Simulation summary

| crystal | space group | case | theory | result | measured |
|---|---|---|---|---|---|
| YB4 (yttrium tetraboride) | #127 | - | PBEsol, Reuss's bound at 300 K | Reuss bulk modulus at 300 K by PBEsol 177.1 GPa | bulk modulus = 185 GPa (powder, high-pressure X-ray diffraction) |
| Rb2NiP2 (rubidium nickel phosphide) | #63 | - | HSE06 | calculated least direct gap 2.00 eV | - |
| La5Sb3As | P63/mcm | - | LDA | volume 29 Å³ per atom | - |
| Mo9O21(PO4) | P1 | - | r2SCAN+U | energy of formation -2.0 eV per atom | - |
| brucite magnesium hydroxide | #164 | - | vdW-DF3-opt2 | net moment 0.0 μB per atom | - |
| S3O4Cl4 | #1 | - | r2SCAN+D3 | volume 24 Å³ per atom | - |
| Ti4ON4 | I4/m | no spin | PBE | density 4.78 g/cm³; cohesive energy 6.87 eV/atom; states at Fermi level 0.26 per eV per atom | - |
| CmWO3N | #1 | - | r2SCAN+rVV10 | energy of formation -2.5 eV per atom | - |